DFT results

weissbergite (TlSbS$_{2}$)
functional: HSE06
remark: it relaxed far from the starting structure
length of lattice vector a: 6.330 Å
lattice constant b: 7.284 Å
cell parameter along the c axis: 11.896 Å
lattice angle α: 102.89 deg
unit-cell angle β: 97.22 deg
γ: 114.31 deg
experiment: a = 6.123, b = 6.293, c = 11.838 Å (on the paper's own axes)

SnCs$_{2}$I$_{6}$ double perovskite
functional: B3LYP
computed lowest direct bandgap: 1.49 eV

AlB2-type TaB$_{2}$
functional: LAK
length of lattice vector a: 3.096 Å
cell parameter along the c axis: 3.350 Å
experiment: a = 3.098, c = 3.225 Å (C32 (AlB2 type))

CuMnO2 (space group C2/m)
functional: revPBE+D3
formation energy per atom: -1.07 eV per atom

antimonselite (Sb$_{2}$Se$_{3}$)
functional: BLYP
remark: it relaxed far from the starting structure
formation energy per atom: -0.23 eV per atom
experiment: formation enthalpy = -30.5 kcal/mol (298 K, high-temperature calorimetry)

defect stannite In$_{2}$HgTe$_{4}$
functional: r2SCAN
length of lattice vector a: 6.264 Å
cell parameter along the c axis: 12.846 Å
experiment: a = 6.186, c = 12.37 Å (defect stannite)

yttrium nickel carbide YNiC$_{2}$ (space group Amm2)
functional: vdW-DF2
formation energy per atom: -0.34 eV per atom

1T-TiSe$_{2}$
functional: revPBE+D3
V/N: 19.7 Å³ per atom
experiment: volume = 21.80 Å³/atom (diffraction)

PbCsI$_{2}$Br (space group Pnma)
functional: revPBE
length of lattice vector a: 9.245 Å
lattice constant b: 12.090 Å
cell parameter along the c axis: 9.017 Å

B2 RuHf
functional: B3LYP
V/N: 17.4 Å³ per atom
experiment: volume = 16.77 Å³/atom (diffraction)

Mn$_{3}$Sm$_{2}$Sb$_{4}$S$_{12}$ (space group C2/m)
functional: PBE
remark: 4f levels left out
computed band gap: 0.87 eV
experiment: optical gap = 1.5 eV

sodium telluride Na$_{2}$Te (space group Fm$\bar{3}$m)
functional: MACE-MPA-0 (a learned potential that was trained on PBE), at its own relaxed structure and not DFT's
formation energy per atom: -0.95 eV per atom
experiment: formation enthalpy = -343.2 kJ/mol

argyrodite-type Ag$_{7}$AsS$_{6}$, at the r2SCAN geometry
functional: PBE0
computed lowest direct bandgap: 2.18 eV

half-Heusler BiPdLa
functional: HSE06+D3
elastic tensor component C$_{33}$: 161 GPa
elastic tensor component C$_{44}$: 37.7 GPa
elastic tensor component C$_{66}$: 37.7 GPa

lanthanum lutetium selenide La$_{3}$LuSe$_{6}$ (space group Pnnm)
functional: B3LYP
computed band gap: 1.76 eV
experiment: band gap = 1.26 eV (powder, diffuse reflectance)

rock-salt NiO
functional: r2SCAN
longitudinal sound speed: 7.15 km/s
shear sound velocity: 3.83 km/s
Debye temperature T$_{D}$: 608 K
experiment: longitudinal speed of sound = 6.58 km/s (298 K), transverse speed of sound = 3.68 km/s (293 K), Debye temperature = 595 K (single crystal, calorimetric, low-temperature specific heat)

La3CuGeSe7 (space group P63), on the r2SCAN+rVV10 structure
functional: PBEsol-1/2
computed band gap: 1.90 eV
experiment: band gap = 2.0 eV (hexagonal, approximate value)

Th3P4-type La$_{3}$Se$_{4}$
functional: MS2
V/N: 26.2 Å³ per atom
experiment: volume = 26.45 Å³/atom (diffraction)

orthorhombic LaGaO3 (space group Pnma)
functional: BEEF-vdW
elastic tensor component C$_{33}$: 271 GPa
elastic tensor component C$_{44}$: 86.8 GPa
elastic tensor component C$_{66}$: 95.3 GPa

spinel ZnGa2O4 (space group Fd-3m), on the r2SCAN structure
functional: G0W0 from HSE06
computed band gap: 5.46 eV

rubidium iron molybdenum oxide RbFeMo$_{2}$O$_{8}$ (space group P$\bar{3}$m1)
functional: r2SCAN+D4
spin moment at the Fe site: 3.94 Bohr magnetons
experiment: RbFeMo2O8 (P-3): ordered moment = 3.9 μB (for Fe)

α-SrSiO$_{3}$ (space group C2/c)
functional: vdW-DF2
computed band gap: 4.33 eV

post-perovskite IrCaO$_{3}$
functional: HSE06+D3
remark: in its own antiferromagnetic order
magnetic moment per atom: 0.00 μB per atom
experiment: saturation moment per atom = 0.008 μB (polycrystal, 5 K, SQUID magnetometry)

hexagonal GaInO$_{3}$ (space group P6$_{3}$/mmc)
functional: r2SCAN
cohesive energy: 4.72 eV per atom

A7 Sb
functional: PBEsol, Reuss's bound, as under hydrostatic pressure
incompressibility: 43 GPa
experiment: bulk modulus = 42 GPa (298 K)

rock-salt ThN (space group Fm$\bar{3}$m)
functional: MACE-MPA-0 (a learned potential that was trained on PBE), at its own relaxed structure and not DFT's
formation energy per atom: -1.57 eV per atom
experiment: formation enthalpy = -2.027 eV/atom (298 K)

strontium manganese arsenide SrMn$_{2}$As$_{2}$ (space group P$\bar{3}$m1)
functional: SCAN
formation energy per atom: -0.85 eV per atom

BiCu3S3 (space group P212121)
functional: HSE06, corrected for spin-orbit coupling
computed band gap: 1.35 eV
experiment: optical gap = 1.4 eV (direct forbidden Tauc fit, optical absorption)

hcp Gd (space group P6$_{3}$/mmc)
functional: revPBE+D3
length of lattice vector a: 3.517 Å
cell parameter along the c axis: 5.637 Å
experiment: a = 3.629, c = 5.76 Å (hcp, 293 K)

barium erbium zinc oxide BaEr$_{2}$ZnO$_{5}$ (space group Pnma)
functional: PBE0
remark: of the electrons alone, at long wavelengths
n: 1.99
birefringence: 0.0150

MnP-type NiSi (space group Pnma)
functional: r2SCAN+rVV10
elastic tensor component C$_{33}$: 255 GPa
elastic tensor component C$_{44}$: 123 GPa
elastic tensor component C$_{66}$: 145 GPa

Ag$_{2}$KPS$_{4}$ (space group I$\bar{4}$2m)
functional: B3LYP
computed lowest direct bandgap: 3.47 eV